Calculated properties

With SevenNet-l3i5+D3(BJ) (machine-learned potential), we obtain for In2GaAlP4 (P1) (Cm order with 54% unlike pairs) a V/N of 22.8 Å3/atom.
Calculations on ScGaAl2O6 (R3) (+1.5% uniaxial strain along [0001]) with DFT (PBEsol) yield a V/N of 9.6 Å3/atom.
Calculations on Na3ScI6 (Fm-3m) (at 4.5 GPa) with PET-MAD-S 1.6 (machine-learned potential) yield a V/N of 34.4 Å3/atom.
With DFT-LDA, we obtain for PtSTe (P6_3mc) a V/N of 20.1 Å3/atom.
In the lab, FeTe2 (Pnnm) shows a volume of 21.44 Å³/atom (diffraction). Calculations on marcasite FeTe2 with PET-OMat-S (machine-learned potential) yield a V/N of 21.3 Å3/atom.
As measured, YTaO4 (P2/c) has a volume of 12.22 Å³/atom (diffraction). Calculations on M'-type YTaO4 (started as Pc) with MACE-MPA-0 (machine-learned potential) yield a V/N of 12.7 Å3/atom.
With PBE+U, we obtain for ordered Cd0.5Zn0.5O (P3m1) a V/N of 14.3 Å3/atom.
When unstrained HfSiO4 (I41/amd) is measured, the volume is 10.73 Å³/atom (diffraction). Calculations on HfSiO4 (P2) (-2.25% uniaxial strain along [010]) with PET-OMAD-S (machine-learned potential) yield a V/N of 18.5 Å3/atom.
Calculations on Ag4VO4 (I-4) with DFT (PBEsol) yield a V/N of 14.3 Å3/atom.
In experiments on unstrained Y (P63/mmc), the volume is 33.01 Å³/atom (diffraction). With PET-OMat-S (machine-learned potential), we obtain for hcp Y (P6_3/mmc) (-0.75% uniaxial strain along [11-20]) a V/N of 32.8 Å3/atom.
Calculations on WAsI (Pm) with vdW-DF-C09 yield a V/N of 22.8 Å3/atom.
Calculations on GaAl5N3As3 (P3m1) with r2SCAN meta-GGA yield a V/N of 15.9 Å3/atom.
Calculations on BaZnF2Cl2 (R-3m) with DFT (PBEsol) yield a V/N of 23.0 Å3/atom.
Calculations on Ge2CO2 (I-4m2) (+1% biaxial strain in the (001) plane) with PBE+D3 yield a V/N of 12.5 Å3/atom.
With GFN1-xTB (tight binding), we obtain for zinc blende Si0.5Ge0.5 (-0.8% biaxial strain in the (001) plane) a V/N of 23.0 Å3/atom.
Calculations on Ba4EuAl2Si7 (C2/m) with PBE+U yield a V/N of 27.2 Å3/atom.
In the lab, Sr2MnMoO6 (P21/c) at ambient pressure shows a volume of 12.81 Å³/atom (diffraction). Calculations on Sr2MnMoO6 (Fm-3m) (at 4.5 GPa) with DFT (PBE) (remark: doubtful) yield a V/N of 11.7 Å3/atom.
With PBE+D3(BJ), we obtain for Sn2GeTe3S2Se (P3m1) a V/N of 24.9 Å3/atom.
With DFT-LDA, we obtain for ZrSnS2Se2 (Pm) (+2.4% biaxial strain in the (100) plane) a V/N of 23.6 Å3/atom.
Calculations on CdSc2SnO6 (P-6m2) (at 9 GPa) with r2SCAN meta-GGA yield a V/N of 12.4 Å3/atom.
Calculations on AlGe2TaO6 (Fm-3m) with MACE-MPA-0 (machine-learned potential) yield a V/N of 11.6 Å3/atom.
As measured, unstrained GaAs (F-43m) has a volume of 22.59 Å³/atom (diffraction). Calculations on wurtzite GaAs (P63mc) (+2.4% biaxial strain in the (0001) plane) with DFT-LDA yield a V/N of 23.1 Å3/atom.
As measured, unstrained K4ZnP2 (R-3m) has a volume of 34.53 Å³/atom (diffraction). With CHGNet 0.3.0 (machine-learned potential), we obtain for K4ZnP2 (R-3m) (+1% biaxial strain in the (0001) plane) a V/N of 34.3 Å3/atom.
Calculations on RbKTiCl6 (F-43m) (-0.5% uniaxial strain along [001]) with DFT (PBEsol) yield a V/N of 26.1 Å3/atom.
With MACE-MPA-0 (machine-learned potential), we obtain for Na2Nb2O3Te3 (R3m) a V/N of 21.5 Å3/atom.
Calculations on BaSrZr2O6 (P4/mmm) (-1% biaxial strain in the (001) plane) with PET-OMAD-S (machine-learned potential) yield a V/N of 14.1 Å3/atom.
Calculations on Ta3NbC4 (Cmmm) with PET-OMat-S (machine-learned potential) yield a V/N of 11.3 Å3/atom.
With PET-MAD-S 1.6 (machine-learned potential), we obtain for In3AlN2Sb2 (Pmm2) (-0.8% uniaxial strain along [010]) a V/N of 22.0 Å3/atom.
When SrTiO3 (Pm-3m) is measured, the volume is 11.91 Å³/atom (diffraction). With DFT (PBEsol), we obtain for cubic SrTiO3 (Pm-3m) a V/N of 11.9 Å3/atom.
Calculations on Ti2CN (P4/mmm) (+1% biaxial strain in the (100) plane) with DFT (PBE) yield a V/N of 10.0 Å3/atom.
Calculations on Zr4WSi5 (R-3m) with PET-MAD-S 1.6 (machine-learned potential) yield a V/N of 18.6 Å3/atom.
With r2SCAN meta-GGA, we obtain for Na3ScAs2 (Cmmm) a V/N of 29.8 Å3/atom.